Computed values

[PET-OMAD-S (machine-learned potential)] zircon-type ScVO4: atomic volume = 11.6 Å³ per atom [experiment: volume 11.72 Å³/atom (diffraction)]